Simulation summary

When Ag3Ga (space group Pm-3m) (+1.6% biaxial strain in the (111) plane, other dimensions held) is calculated with hybrid DFT (HSE06), the lowest q = 0 optical phonon frequency ν_opt (minus sign if imaginary) is 75.74 cm-1.

We ran DFT (PBEsol) on triclinic tin lead chloride (SnPbCl4) (space group P-1, triclinic) and found that its lowest q = 0 optical phonon frequency ν_opt (minus sign if imaginary) is 38.66 cm-1, its average electronic part of the relative permittivity is 4.656 and its directionally averaged long-wavelength refractive index is 2.158.

When tetragonal TaAuAl intermetallic (space group I4mm, tetragonal) is calculated with PET-OMAD-S (machine-learned potential), the shear modulus (VRH average) is 57.41 GPa, the Hill-averaged Young's modulus is 154.5 GPa, the C11 is 249.1 GPa, the C12 is 104.9 GPa, the C13 is 151.4 GPa and the C33 is 189.8 GPa.

When monoclinic CuAl3 intermetallic (space group C2/c, monoclinic) is calculated with optB88-vdW, the mean density of states in a window of roughly ±0.2 eV centred on E_F is 0.343 states/eV per atom.

When tetragonal radium strontium hafnium oxide (Ra2SrHf2O7) (space group I4/mmm, tetragonal) (lattice fixed to that of Ba2SrHf2O7) is calculated with hybrid DFT (HSE06), the mean NN distance is 2.234 angstrom and the Ra-site bond length averaged over the 9 nearest neighbours is 2.896 angstrom.

When CsRbLiInH6 (space group P3m1) (+1.6% biaxial strain in the (0001) plane) is calculated with DFT (r2SCAN), the strain energy E_s is 1.223 meV/atom and the mean in-plane stress σ_∥ (positive = tensile) is 0.689 GPa.

We ran PET-OMat-S (machine-learned potential) on Al5N2P2As (space group R3m) and found that its lowest q = 0 optical phonon frequency ν_opt (minus sign if imaginary) is 50.96 cm-1.

We ran hybrid DFT (HSE06) on B19′ NiTi (remark: without LO-TO splitting) and found that its maximum zone-center phonon frequency (no LO-TO splitting) is 260 cm-1.

When antiperovskite Mn3CuN (space group Pm-3m) is calculated with DFT (r2SCAN) (remark: not the ground state; without LO-TO splitting), the maximum zone-center phonon frequency (no LO-TO splitting) is 661 cm-1.

When tetragonal cobalt platinum palladium silicide (Co2PtPdSi2) (space group P4mm, tetragonal) is calculated with vdW-DF3-opt1, the mean density of states in a window of roughly ±0.2 eV centred on E_F is 0.748 states/eV per atom.

We ran mTASK on K2Li4BiSb (space group Pmm2) (-2.25% uniaxial strain along [001]) and found that its theoretical bandgap is 3.27 eV.

We ran DSH on macedonite (PbTiO3) (uniaxial strain ∥ [100]: -3.6%, transverse dimensions constant) and found that its theoretical minimum direct energy gap is 3.883 eV.

When orthorhombic WP2 (-1% isotropic strain within the (100) plane) is calculated with MACE-MPA-0 (machine-learned potential) (remark: without LO-TO splitting), the maximum zone-center phonon frequency (no LO-TO splitting) is 441 cm-1. As measured, unstrained WP2 (Cmc21) has a highest zone-centre phonon of 550 cm⁻¹ (single crystal, Raman scattering).

We ran DFT (r2SCAN) on monoclinic sodium strontium lanthanum selenide (NaSr2LaSe4) (space group P2/m, monoclinic) (remark: without LO-TO splitting) and found that its maximum zone-center phonon frequency (no LO-TO splitting) is 179 cm-1.

We ran DFT (PBEsol) on Cu4AlGaS6 (space group Cm) (+1.2% biaxial strain in the (001) plane) and found that its lowest q = 0 optical phonon frequency ν_opt (minus sign if imaginary) is 69.16 cm-1.

When tetragonal ordered Sc0.25Ga0.5Al0.25N (space group P-42m, tetragonal) is calculated with DFT (r2SCAN), the average volume per atom is 11.9 Å³/atom.

We ran DFT-LDA on orthorhombic aluminum sulfide (Al2S3) (space group Imm2, orthorhombic) and found that its average volume per atom is 20.5 Å³/atom.

We ran MS1 on rhombohedral Al1 As1 P1 Sc1 (space group R3m, rhombohedral) and found that its formation energy is -0.83 eV/atom.

When clausthalite (PbSe) is calculated with DFT (PBEsol), the lattice parameter a is 6.106 angstrom, the theoretical density is 8.348 g cm⁻³, the mean NN distance is 3.053 angstrom and the average distance d_avg from Se to the 6 nearest atoms is 3.053 angstrom. Experiment gives it a = 6.152 Å (rock-salt) and a density of 8.274 g/cm³ (NaCl type, 300 K).

When cubic Ba1 I1 Na1 O6 Sr1 (space group F-43m, cubic) is calculated with DFT (r2SCAN) (remark: doubtful: the cell and its end members may not have kept one structure), the enthalpy of mixing ΔH_mix from the Fm-3m end members NaBa2O6I and NaSr2O6I is 7.346 meV/atom.

We ran PET-OMat-S (machine-learned potential) on LiVCoAl (space group F-43m) (+1.2% biaxial strain in the (001) plane) and found that its strain energy E_s is 2.617 meV/atom and its mean in-plane stress σ_∥ (positive = tensile) is 2.872 GPa.

When tetragonal Cd2 O4 Si1 (space group I4/mmm, tetragonal) is calculated with HISS, the average volume per atom is 10.2 Å³/atom.

When orthorhombic TaMo2Mn intermetallic (space group Immm, orthorhombic) is calculated with MACE-MPA-0 (machine-learned potential), the shear modulus (VRH average) is 86.46 GPa, the Hill-averaged Young's modulus is 232.9 GPa, the VRH Poisson's ratio is 0.347, the polycrystalline longitudinal elastic wave velocity v_l is 5.634 km s⁻¹, the polycrystalline shear wave velocity is 2.728 km s⁻¹ and the elastic Debye temperature θ_D is 367.8 K.

When rhombohedral Ti3Mg2 intermetallic (space group R-3m, rhombohedral) is calculated with DFT (PBEsol), the lowest q = 0 optical phonon frequency ν_opt (minus sign if imaginary) is 155.4 cm-1.

When trigonal cobalt nickel tungsten arsenide (CoNiW2As4) (space group P-3m1, trigonal) (lattice fixed to that of CoNiW2P4) is calculated with DFT (PBEsol) (remark: without LO-TO splitting), the maximum zone-center phonon frequency (no LO-TO splitting) is 352 cm-1.

When Au2PdSn (space group I-4m2) is calculated with DFT (r2SCAN), the ρλ perpendicular to the c-axis is 9.643 10⁻¹⁶ Ω m² and the (ρλ)_c is 11.98 10⁻¹⁶ Ω m².

When tetragonal zinc titanium nitride (ZnTiN2) (space group I-42d, tetragonal) (+3.38% shear deformation between [001] and [100]) is calculated with DFT (r2SCAN) (remark: without LO-TO splitting), the maximum zone-center phonon frequency (no LO-TO splitting) is 772 cm-1.

We ran DFT-LDA on hexagonal lutetium yttrium gallium nitride (Lu3Y2GaN6) (space group P-6m2, hexagonal) (lattice fixed to that of Sc3Y2GaN6) and found that its theoretical bandgap is 0.77 eV.

When tetragonal Fe3Pd2 intermetallic (space group I4/mmm, tetragonal) is calculated with MACE-MPA-0 (machine-learned potential), the average volume per atom is 13.7 Å³/atom.

When Li3CuCl4 (space group I-42m) is calculated with hybrid DFT (HSE06), the formation energy is -1.64 eV/atom.

When tetragonal As1 La2 O2 Sb1 Zn2 (space group P4mm, tetragonal) is calculated with DFT-LDA, the lowest q = 0 optical phonon frequency ν_opt (minus sign if imaginary) is 52.48 cm-1.

We ran DFT (r2SCAN) on monoclinic indium oxide (In2O3) (space group C2/m, monoclinic) (lattice fixed to that of Y2O3) (remark: without LO-TO splitting) and found that its maximum zone-center phonon frequency (no LO-TO splitting) is 573 cm-1. Measurements on unstrained In2O3 (cubic bixbyite, Ia-3) find a highest zone-centre phonon of 636.2 cm⁻¹ (single crystal, 10 K, Raman spectroscopy).